Simulation summary

formula & symmetry & system & expt. & functional & remark & result \\
\hline
TiSe & P6$_{3}$/mmc & - & a = 3.56, c = 6.22 Å (NiAs type (B8)) & GGA-PBEsol & - & lattice parameter a 3.361 Å; lattice constant c 6.760 Å; crystal density 6.370 g/cm³; mean nearest-neighbour distance 2.573 Å \\
CrNbS$_{2}$O$_{10}$ & P4 & +2% uniaxial strain along [100] & - & SevenNet-0 (machine-learned potential) & doubtful: the cells may differ in a second way, such as a distortion that only some of them made, so their differences needn't come from the stated change & strain-induced change in total energy 3.605 meV/atom; longitudinal stress in uniaxial tension (+) or compression (−) 2.272 GPa \\
VPt$_{3}$Se$_{8}$ & P$\bar{3}$m1 & - & - & optB86b-vdW & - & magnetic moment 0.14 μB per atom \\
Li3NbS4 & P-43m & on the lattice of Li3CrS4 & - & PET-OMat-S (machine-learned potential) & - & polycrystalline longitudinal elastic wave velocity v$_{l}$ 4.221 km s⁻¹; isotropic aggregate V$_{S}$ 2.662 km s⁻¹; Debye temperature from elastic constants 294.5 K \\
Ti$_{2}$TaCo$_{3}$ & P4/mmm & - & - & DFT-LDA & - & mean density of states in a window of roughly ±0.2 eV centred on E$_{F}$ 0.900 states/eV per atom \\
Sb & Fm-3m & - & volume = 24.49 Å³/atom (diffraction) & SevenNet-0 (machine-learned potential) & - & average volume per atom 27.6 A^3/atom \\
Hf$_{5}$SiN$_{8}$ & I$\bar{4}$ & - & - & GGA-PBE & - & E$_{f}$ -1.38 eV atom⁻¹ \\
CrCo$_{2}$Si & Fm$\bar{3}$m & - & - & r²SCAN & - & magnetic moment 1.00 μB per atom \\
AuIn$_{2}$Sb$_{2}$ & P$\bar{1}$ & +1.5% biaxial strain in the (001) plane & - & GGA-PBEsol & - & mean density of states in a window of roughly ±0.2 eV centred on E$_{F}$ 0.394 states/eV per atom; strain-induced change in total energy 4.138 meV/atom; mean in-plane normal stress in the tension-positive convention 1.599 GPa \\
CV$_{2}$ & P$\bar{3}$m1 & +2.25% biaxial strain in the (0001) plane & - & GFN1-xTB (tight binding) & - & frequency of the lowest Γ-point optical mode (negative values denote imaginary frequencies) 144.7 cm⁻¹ \\
Cs3RbF4 & Cmmm & +1.5% uniaxial strain along [100] & - & GGA-PBE & - & longest Rb–X distance (X = first-shell neighbor) 2.972 Å; average strain perpendicular to the loading direction -0.484 % \\
K$_{2}$HgSiSe$_{4}$ & I$\bar{4}$ & - & - & GGA-PBE & doubtful & hole effective mass (harmonic mean over directions) 2.147 mₑ \\
GeSe & - & sheet & - & WC & - & ionization energy 4.60 eV \\
Zn2Cl3Br & P3m1 & - & - & PBE+D3(BJ) & - & elastic constant C$_{13}$ 8.56 GPa; elastic constant C$_{33}$ 24.97 GPa; elastic constant C$_{44}$ 5.37 GPa \\
AlB5N4P2 & Cm & at 4 GPa & - & PBE0@PBE & - & computed band gap E$_{g}$ 1.92 eV \\
β-Mn2V2O7 & C2/m & - & volume = 12.85 Å³/atom (diffraction) & PBE+U & - & average volume per atom 13.3 A^3/atom \\